Calculated properties

Within PET-OMat-S (machine-learned potential), trigonal Zn7HgSe7Te (P3m1) (uniaxial [0001] strain of -2%) is found to have an atomic volume of 25.0 A^3/atom.
Within DFT-PBEsol, monoclinic K2TiBr4I2 (C2/m) (at 6 GPa) is found to have a hole eff. mass (directional harmonic avg.) of 0.547 m₀.
Within DFT-r2SCAN, orthorhombic MoCu2B4 (Immm) (uniaxial [010] strain of +0.75%) is found to have an atomic volume of 8.9 A^3/atom.
Within EAM (force field), orthorhombic Co2Pd2Cu3 (Imm2) is found to have an isotropic shear modulus μ (Hill approximation) of 42.45 GPa, an E_VRH of 115.8 GPa, a VRH Poisson's ratio of 0.364, a longitudinal wave velocity of the polycrystalline aggregate of 4.502 km s⁻¹, an aggregate shear-wave velocity V_S of 2.084 km s⁻¹ and a θ_D from the mean sound velocity of 299.9 K.
rhombohedral AgNi2IO6 (R3) ((0001)-plane biaxial strain: +2%, cell clamped out of plane) was studied in GAM (remark: not the ground state), where its calculated band gap equals 0.35 eV.
rhombohedral SnIn6Te10 (R-3m) (fixed SnSb6Te10 cell) was studied in HSEsol, where its calculated band gap equals 0.00 eV.
Within DFT-r2SCAN, Sc2MnCuSi4 (Amm2) is found to have a lattice parameter a of 6.175 Å, a lattice constant b of 3.924 Å, a unit-cell edge length c of 9.512 Å, a ρ of 4.622 g/cm^3, a mean nearest-neighbor separation of 2.467 Å and a minimum first-shell coordination distance d_min of Si of 2.353 Å.
monoclinic cesium tetraiodozincate (Cs2ZnI4) (P2_1/m) (fixed Cs2CdI4 cell) was studied in DFT-PBEsol, where its compression modulus equals 5 GPa.
tetragonal FeCu4Ni4 (I4/mmm) was studied in DFT-r2SCAN, where its DOS within ~0.2 eV of E_F equals 0.647 states/eV per atom, its spin polarization around the Fermi energy equals -51.91 % and its largest atomic spin magnetic moment equals 3.175 μ_B.
Within DFT-HSE06, InAl5As3P3 (P3m1) (-1.5% uniaxial strain along [11-20]) is found to have a calculated direct gap E_g,dir of 1.964 eV, a hole eff. mass (directional harmonic avg.) of 0.316 m₀, an energy relative to the unstrained structure of 1.916 meV atom⁻¹ and a uniaxial stress (+ tensile, − compressive) of -1.821 GPa.
tetragonal Y2NiAl4Ge2 (I4/mmm) was studied in SevenNet-0 (machine-learned potential), where its E_f equals -0.66 eV/atom.
Within optB88-vdW, C2N4O4S3 (C2/c) is found to have a calculated direct gap E_g,dir of 1.907 eV.
Within HSE06+D3, monoclinic C2H4O2SSe (Pc) is found to have a lattice parameter a of 5.693 Å, a lattice constant b of 5.405 Å, a unit-cell edge length c of 8.842 Å, a ρ of 2.380 g/cm^3, a mean nearest-neighbor separation of 1.278 Å and a lattice parameter β (conventional cell) of 118.7 °. Measurements on it find a = 5.62, b = 5.429 Å (single crystal, 173 K, single-crystal X-ray diffraction, on the paper's own axes).
Within rev-vdW-DF2, 4H(b)-tantalum diselenide ((10-10)-plane biaxial strain: +2.4%) is found to have an atomic volume of 22.6 A^3/atom. As measured, unstrained TaSe2 (P63/mmc) has a volume of 21.67 Å³/atom (diffraction).
monoclinic Gd2Mo2O7 (C2/m) was studied in DFT-HSE06, where its largest atomic spin magnetic moment equals 6.837 μ_B. In the lab, Gd2Mo2O7 (pyrochlore, Fd-3m) shows an ordered moment of 5.7 μB (for Gd, saturation value, neutron diffraction).
Within DFT-PBEsol, La2AuZnSi2 (P-6m2) is found to have a DOS within ~0.2 eV of E_F of 0.901 states/eV per atom.
Within DFT-PBEsol, orthorhombic LaRu2Si (Cmcm) (at 4 GPa) is found to have a DOS within ~0.2 eV of E_F of 0.625 states/eV per atom.
TiPt2S6 (R-3) was studied in PET-OMat-S+D3(BJ) (machine-learned potential), where its atomic volume equals 18.4 A^3/atom.
tetragonal CuFePb (P4/nmm) (fixed CuFeSb cell) was studied in rVV10, where its DOS within ~0.2 eV of E_F equals 0.702 states/eV per atom, its spin polarization around the Fermi energy equals -34.51 %, its largest atomic spin magnetic moment equals 2.304 μ_B, its magnetocrystalline anisotropy energy (MAE, easy axis positive) equals 0.083 meV atom⁻¹, its MCA energy density (+ easy axis, − easy plane) equals 0.806 MJ/m³ and its μ_orb of the most magnetic element equals 0.054 μ_B.
alpha-quartz germanium dioxide (P3_121) was studied in DFT-PBEsol, where its average electron effective mass equals 0.40 m₀.
Within rVV10, C10H4Br2N4S4 (P21/c) (at 4 GPa) is found to have a lowest Γ-point phonon frequency excluding acoustic modes (imaginary reported as negative) of 37.72 cm-1.
Within DFT-PBEsol, MgZnSe2 (P-6m2) (+3% uniaxial strain along [0001]) (remark: without LO-TO splitting) is found to have a top zone-centre optical mode of 332 cm-1.
cubic Pd3Cd7 (Im-3m) was studied in TM, where its E_f equals -0.12 eV/atom.
orthorhombic TiCu3Al8 (C222) (at 6 GPa) was studied in DFT-r2SCAN, where its DOS within ~0.4 eV of E_F equals 0.357 states/eV per atom.